Calculated properties

With r²SCAN, we obtain for a neutral N interstitial in InGa5Sc2N8 (P-42m) (32-atom cell) a computed widest gap near the Fermi level of 1.107 eV and a computed gap between filled and empty levels of 1.107 eV.

With B3LYP, we obtain for a N atom occupying an O lattice site (N_O) (3-fold site) in ScHO2 (Cmc21) (N doping level: 25%) a computed widest gap near the Fermi level of 2.560 eV, a computed gap between filled and empty levels of 2.118 eV, a net spin moment of the cell of 1 μB and a largest spin moment on one atom of 0.234 μB.

Calculations on open-framework Si (Si24) (Cmcm) with PBEsol yield a computed widest gap near the Fermi level of 0.403 eV and a computed gap between filled and empty levels of 0.403 eV. In experiments on it, the band gap is 1.29 eV (powder, optical absorption edge).

Calculations on a vanadium atom occupying a Cd lattice site in MgCdTe2 (R3m) (25% V doping, in-plane biaxial strain of +0.75%, (0001) orientation (pseudocubic {111})) with LDA (VWN) yield a computed widest gap near the Fermi level of 0.653 eV and a computed gap between filled and empty levels of 0.000 eV.

Calculations on a neutral Ga-on-As antisite (site 1 of 5) in Ga3Al2As5 (R3m) (40-atom cell) with HSE06+D3(BJ)-ATM yield a computed widest gap near the Fermi level of 0.612 eV and a computed gap between filled and empty levels of 0.000 eV. In experiments on Al0.40Ga0.60As (alloy, F-43m), the band gap is 1.92 eV (film, 296 K, band-edge photoluminescence peak energy, composition by AES).

With PBE, we obtain for a sheet of GaSe a computed widest gap near the Fermi level of 1.792 eV and a computed gap between filled and empty levels of 1.792 eV.

Calculations on a neutral O vacancy in HfO2 (P42/nmc) (under +3% of biaxial strain in the (001) plane, 24-atom cell) with HSE06@PBE yield a computed widest gap near the Fermi level of 3.389 eV and a computed gap between filled and empty levels of 2.142 eV. Measurements on undoped HfO2 (phase not stated) find a band gap of 6.0 eV.

With HSE03, we obtain for InAl7N8 (P3m1) a computed widest gap near the Fermi level of 2.389 eV and a computed gap between filled and empty levels of 2.389 eV.